First-principles data

LAK run on rock-salt ZrN [Fm-3m] finished: elastic stiffness coefficient c44 = 123.6 GPa, ν_VRH = 0.247, longitudinal wave velocity of the polycrystalline aggregate = 8.015 km s⁻¹, polycrystalline transverse sound velocity = 4.643 km s⁻¹, Debye temperature ΘD from the average sound velocity = 663.4 K; vs lab value: C44 = 138 GPa (295 K, neutron scattering), Poisson's ratio = 0.25, Debye temperature = 515 K (calorimetric, heat capacity)
DFT-PBEsol run on CrLiS2 [P-3m1, No. 164] (remark: not the ground state) finished: elastic stiffness coefficient c44 = 35.90 GPa, maximum site-projected spin moment = 2.849 Bohr magnetons, ν_VRH = 0.235, longitudinal wave velocity of the polycrystalline aggregate = 6.162 km s⁻¹, polycrystalline transverse sound velocity = 3.627 km s⁻¹, Debye temperature ΘD from the average sound velocity = 483.0 K; vs lab value: ordered moment = 2.26 μB (for Cr, powder neutron diffraction)
PET-OMat-S (machine-learned potential) run on ZrTaC2 [R-3m, No. 166] finished: elastic stiffness coefficient c44 = 207.4 GPa, ν_VRH = 0.215, longitudinal wave velocity of the polycrystalline aggregate = 7.063 km s⁻¹, polycrystalline transverse sound velocity = 4.257 km s⁻¹, Debye temperature ΘD from the average sound velocity = 611.5 K
SevenNet-0 (machine-learned potential) run on NbMoCo6 [P-6m2] finished: elastic stiffness coefficient c44 = 54.10 GPa, ν_VRH = 0.397, longitudinal wave velocity of the polycrystalline aggregate = 5.665 km s⁻¹, polycrystalline transverse sound velocity = 2.344 km s⁻¹, Debye temperature ΘD from the average sound velocity = 346.3 K
PET-OMat-S (machine-learned potential) run on Sn3Ag2 [P-3m1, No. 164] (remark: doubtful: it relaxed to a cell whose proportions differ from the given one's by over 8%) finished: elastic stiffness coefficient c44 = 8.18 GPa, ν_VRH = 0.439, longitudinal wave velocity of the polycrystalline aggregate = 2.681 km s⁻¹, polycrystalline transverse sound velocity = 0.887 km s⁻¹, Debye temperature ΘD from the average sound velocity = 102.7 K
PET-OMat-S (machine-learned potential) run on Nb3Cr2N5 [P-6m2, No. 187] finished: elastic stiffness coefficient c44 = 110.5 GPa, ν_VRH = 0.251, longitudinal wave velocity of the polycrystalline aggregate = 7.932 km s⁻¹, polycrystalline transverse sound velocity = 4.576 km s⁻¹, Debye temperature ΘD from the average sound velocity = 700.6 K
MACE-MPA-0 (machine-learned potential) run on wurtzite indium antimonide, 0.5 GPa finished: elastic stiffness coefficient c44 = 16.62 GPa, ν_VRH = 0.314, longitudinal wave velocity of the polycrystalline aggregate = 3.447 km s⁻¹, polycrystalline transverse sound velocity = 1.795 km s⁻¹, Debye temperature ΘD from the average sound velocity = 181.7 K; vs lab value: InSb (F-43m) at ambient pressure: Poisson's ratio = 0.298 (isotropic average of measured elastic constants), longitudinal speed of sound = 3.66 km/s (298 K), transverse speed of sound = 1.91 km/s (293 K); InSb (phase not stated) at ambient pressure: Debye temperature = 205 K (listed as high-temperature value)
MACE-MPA-0 (machine-learned potential) run on ordered ZnIn0.5Al1.5O4 [R-3m, No. 166] finished: elastic stiffness coefficient c44 = 71.91 GPa
PET-OMat-S+D3(BJ) (machine-learned potential) run on Hg3SSeTe [P3m1] finished: elastic stiffness coefficient c44 = 10.19 GPa, ν_VRH = 0.375, longitudinal wave velocity of the polycrystalline aggregate = 2.824 km s⁻¹, polycrystalline transverse sound velocity = 1.262 km s⁻¹, Debye temperature ΘD from the average sound velocity = 136.2 K
DFT-PBEsol run on In2AlSb3 [P3m1] finished: elastic stiffness coefficient c44 = 20.37 GPa, ν_VRH = 0.287, empirically estimated Vickers hardness = 3.468 GPa, longitudinal wave velocity of the polycrystalline aggregate = 3.823 km s⁻¹, polycrystalline transverse sound velocity = 2.091 km s⁻¹, Debye temperature ΘD from the average sound velocity = 216.9 K
DFT-PBE run on Hg2Cd4SSe5 [P3m1, No. 156] (remark: doubtful) finished: elastic stiffness coefficient c44 = 11.65 GPa, ν_VRH = 0.367, longitudinal wave velocity of the polycrystalline aggregate = 3.232 km s⁻¹, polycrystalline transverse sound velocity = 1.481 km s⁻¹, Debye temperature ΘD from the average sound velocity = 161.1 K
SevenNet-0 (machine-learned potential) run on ordered AlP0.5As0.5 [P3m1, No. 156] finished: elastic stiffness coefficient c44 = 31.64 GPa, ν_VRH = 0.306, empirically estimated Vickers hardness = 5.389 GPa, longitudinal wave velocity of the polycrystalline aggregate = 6.519 km s⁻¹, polycrystalline transverse sound velocity = 3.447 km s⁻¹, Debye temperature ΘD from the average sound velocity = 408.8 K
DFT-PBE run on cubic cadmium sulphide [F-43m, No. 216] finished: elastic stiffness coefficient c44 = 26.12 GPa
SevenNet-l3i5 (machine-learned potential) run on FeCoNi2 [R-3m] finished: elastic stiffness coefficient c44 = 79.71 GPa, ν_VRH = 0.205, longitudinal wave velocity of the polycrystalline aggregate = 5.264 km s⁻¹, polycrystalline transverse sound velocity = 3.205 km s⁻¹, Debye temperature ΘD from the average sound velocity = 475.2 K
MACE-MPA-0 (machine-learned potential) run on TiSiC2 [R3m] finished: elastic stiffness coefficient c44 = 57.38 GPa, ν_VRH = 0.333, longitudinal wave velocity of the polycrystalline aggregate = 8.214 km s⁻¹, polycrystalline transverse sound velocity = 4.107 km s⁻¹, Debye temperature ΘD from the average sound velocity = 602.7 K
MACE-MPA-0 (machine-learned potential) run on Ni9Fe2Mn [P4/mmm, No. 123] finished: elastic stiffness coefficient c44 = 131.0 GPa
DFT-PBE run on Sn2W [P6222, No. 180] finished: elastic stiffness coefficient c44 = 59.17 GPa, ν_VRH = 0.284, longitudinal wave velocity of the polycrystalline aggregate = 4.319 km s⁻¹, polycrystalline transverse sound velocity = 2.372 km s⁻¹, Debye temperature ΘD from the average sound velocity = 290.3 K
DFT-PBE run on TiN [Fm-3m], on the lattice of ZrN finished: elastic stiffness coefficient c44 = 125.5 GPa, ν_VRH = 0.147, longitudinal wave velocity of the polycrystalline aggregate = 6.659 km s⁻¹, polycrystalline transverse sound velocity = 4.283 km s⁻¹, Debye temperature ΘD from the average sound velocity = 609.8 K; vs lab value: unstrained TiN (B1, Fm-3m): Debye temperature = 636 K (calorimetric, computed per mole of metal atoms only, low-temperature specific heat); unstrained TiN (cubic, Fm-3m): Poisson's ratio = 0.19
PET-OMAD-S (machine-learned potential) run on GaScO3 [R3c, No. 161] finished: elastic stiffness coefficient c44 = 78.18 GPa
PET-OMat-S (machine-learned potential) run on Fe2CoSr3O6 [P4/mmm, No. 123] finished: elastic stiffness coefficient c44 = 36.16 GPa, ν_VRH = 0.259, longitudinal wave velocity of the polycrystalline aggregate = 5.618 km s⁻¹, polycrystalline transverse sound velocity = 3.205 km s⁻¹, Debye temperature ΘD from the average sound velocity = 437.8 K
DFT (LDA) run on Cr [Im-3m] (remark: doubtful) finished: elastic stiffness coefficient c44 = 102.1 GPa, ν_VRH = 0.313, longitudinal wave velocity of the polycrystalline aggregate = 7.859 km s⁻¹, polycrystalline transverse sound velocity = 4.103 km s⁻¹, Debye temperature ΘD from the average sound velocity = 617.9 K; vs lab value: C44 = 100.8 GPa (bcc, single crystal, 298 K, adiabatic), Poisson's ratio = 0.21 (bcc), longitudinal speed of sound = 6850 m/s, or 6.85 km/s (A2 (bcc), 323 K), transverse speed of sound = 3980 m/s (A2 (bcc), 323 K), Debye temperature = 630 K (low-temperature value)
MACE-MPA-0 (machine-learned potential) run on IrRuCr6N2 [P4/mmm, No. 123] finished: elastic stiffness coefficient c44 = 90.72 GPa
EAM (force field) run on NiPd2Co [P3m1, No. 156] finished: elastic stiffness coefficient c44 = 43.48 GPa, ν_VRH = 0.357, longitudinal wave velocity of the polycrystalline aggregate = 4.766 km s⁻¹, polycrystalline transverse sound velocity = 2.247 km s⁻¹, Debye temperature ΘD from the average sound velocity = 318.9 K
AM05 run on GaLi [Fd-3m, No. 227] finished: elastic stiffness coefficient c44 = 53.58 GPa, ν_VRH = 0.223, longitudinal wave velocity of the polycrystalline aggregate = 4.679 km s⁻¹, polycrystalline transverse sound velocity = 2.796 km s⁻¹, Debye temperature ΘD from the average sound velocity = 375.1 K